First-principles data

According to PBE, the monoclinic Al$_2$B$_2$N$_3$P(010) surface in No. 8 (4.0 Å thick film) has an E$_{vac}$ − E$_{CBM}$ of 4.41 eV.
According to MACE-MPA-0 (machine-learned potential), TiMoPt2Ni2 in Cm has a lowest zone-centre optic mode frequency (negative when imaginary) of 81.17 1/cm.
At the PBE level, Vac$_{\mathrm{C}}^{×}$ (next to 1 Si) in trigonal GeSi$_3$C$_3$Sn in No. 156 (supercell of 32 atoms) shows a density of states within about 0.4 eV of the Fermi energy of 0.135 states/eV per atom.
At the PBEsol level, W2MoSi6 in I4/mmm shows a lowest zone-centre optic mode frequency (negative when imaginary) of 116.9 1/cm.
According to PBEsol, hexagonal CoFe in No. 187 (remark: doubtful) has a density of states within about 0.2 eV of the Fermi energy of 1.807 states/eV per atom and a mean Fermi velocity ⟨v$_F$⟩ of 2.423 10⁵ m/s.
At the PBE level, O$_{\mathrm{N}}$ (next to 3 Hf and 3 Ti) in trigonal HfTi$_2$N$_3$ in No. 164 (1 out of 12) shows an energy of substitution of -1.38 eV.
At the r2SCAN level, the rhombohedral Si$_2$CGe(11$\bar{2}$0) surface in No. 160 (10.1 Å thick film) shows a calculated E$_{gap}$ of 0.00 eV.
At the PBE level, the rhombohedral KTiS$_2$(11$\bar{2}$0) surface in No. 166 (7.3 Å thick film) shows an average nearest-neighbor distance of 2.571 Å, a film thickness measured between the outermost atomic centers of 6.468 Å and a separation of the closest pair of atoms of 2.312 Å.
At the PBEsol level, the N-phase sodium niobate(11$\bar{2}$0) surface (5.5 Å thick film) shows an E$_{vac}$ − E$_{CBM}$ of 2.47 eV.
At the PBEsol level, the (010) surface of Ba3Al2Si2 in Immm (5.0 Å film) shows a vacuum work function of 2.11 eV.
According to HSE06@PBE, a (110) slab of cubic HfSiO$_4$ (hafnium silicate) in No. 216 (11.6 Å thick film) has a calculated E$_g$^dir of 2.640 eV.
Experiment gives ZnSe (F-43m) an electron affinity of 4.09 eV (300 K). At the PBEsol level, the (10-10) surface of 4H-ZnSe in P63mc (6.9 Å film) shows an E$_{vac}$ − E$_{CBM}$ of 4.06 eV.
Measurements on bulk Al2O3 (α, R-3c) find a band gap of 8.7 eV (single crystal). At the HSE06@PBE level, a (010) slab of orthorhombic Al$_2$O$_3$ (alumina) in No. 58 (9.7 Å thick film) shows a calculated E$_g$^dir of 4.905 eV.
At the PBEsol level, rhombohedral HfSiC$_2$ in No. 160 shows a calculated largest energy gap near the Fermi level of 1.260 eV and a calculated highest occupied to lowest unoccupied eigenvalue gap of 1.260 eV.
At the MACE-MPA-0 (machine-learned potential) level, rhombohedral MgCdZn$_2$S$_4$ in No. 160 shows an E$_{form}$ of -0.90 eV per atom.
At the PBEsol level, the orthorhombic Al$_5$P$_3$As$_2$(100) surface in No. 44 (7.9 Å thick film) shows a surface energy per unit area of 0.91 J/m^2.
At the LDA level, monoclinic Mg$_2$Zn$_2$CdO$_5$ in No. 8 (remark: doubtful) shows a hole effective mass (harmonic mean over directions) of 0.599 m₀.
According to PET-MAD-S 1.6 (machine-learned potential), the half-Heusler ScAuSn(110) surface in No. 216 (6.8 Å thick film) has a surface energy per unit area of 1.40 J/m^2.
Experimentally, MgO (Fm-3m) has a surface energy of 1.2 J/m² (298 K). According to PBE, a (110) slab of MgO (magnesium oxide) (9.0 Å thick film) has a surface energy per unit area of 2.13 J/m^2.
At the r2SCAN level, the rhombohedral Li$_5$NCl$_2$(11$\bar{2}$0) surface in No. 166 (3.6 Å thick film) shows an ionization potential (IP) of 3.10 eV.
At the PBEsol level, C substituting for N (site 2 of 2) in B3N2P in P3m1 (1 in 8) shows a density of states within about 0.4 eV of the Fermi energy of 0.043 states/eV per atom.
According to r2SCAN+D3(BJ)-ATM, the (110) surface of TiZrC2 in P4/mmm (11.4 Å film) has a surface energy per unit area of 1.81 J/m^2.
At the r2SCAN level, monoclinic HfZr$_2$Ti$_2$N$_5$ in No. 12 shows an E$_{form}$ of -1.90 eV per atom.
At the rev-vdW-DF2 level, monoclinic Sn$_2$Ge$_2$SSe$_3$ in No. 6 shows a calculated E$_g$^dir of 0.999 eV.
According to PBEsol, the orthorhombic Na$_4$ZnCdS$_4$(001) surface in No. 23 (10.9 Å thick film) has a surface energy per unit area of 0.32 J/m^2.
At the HSE06@PBE level, the beta-silicon nitride(0001) surface (7.3 Å thick film) shows an ionization potential (IP) of 6.68 eV.
According to PBE, orthorhombic VTa$_2$NbO$_8$ in No. 35 has a density of states within about 0.4 eV of the Fermi energy of 0.396 states/eV per atom, a spin polarisation in the vicinity of the Fermi level of 33.70 % and a maximum local spin moment of 2.133 μ_B.
According to HSE06, InGaPAs in P3m1 has a calculated largest energy gap near the Fermi level of 1.026 eV and a calculated highest occupied to lowest unoccupied eigenvalue gap of 1.026 eV.
At the PBE level, Vac$_{\mathrm{Pd}}^{×}$ (5-fold site) in tetragonal SrPd$_2$As$_2$ in No. 129 (supercell of 30 atoms) shows a mean outward displacement of first-shell atoms from the defect site of -0.041 Å and a maximum host-atom displacement Δr$_{max}$ of 0.104 Å.
According to HSE06+D3(BJ), the (11-20) surface of ordered In₀.₂₅Ga₀.₂₅Al₀.₅P in R3m (7.9 Å slab) has a calculated E$_g$^dir of 2.368 eV.
According to r2SCAN, orthorhombic AlGa$_3$P$_3$As in No. 38 (remark: doubtful: it includes the strain energy of another functional's geometry) has an excess enthalpy over a mechanical mixture of Amm2 Ga$_4$P$_3$As and Amm2 Al$_4$P$_3$As of -1.978 meV atom⁻¹.
When GaAl2N3 (alloy, P63mc) is measured, the band gap is 4.87 eV (film, optical transmittance and reflectance). At the B3LYP level, GaAl2N3 in P3m1 shows a calculated largest energy gap near the Fermi level of 4.759 eV and a calculated highest occupied to lowest unoccupied eigenvalue gap of 4.759 eV.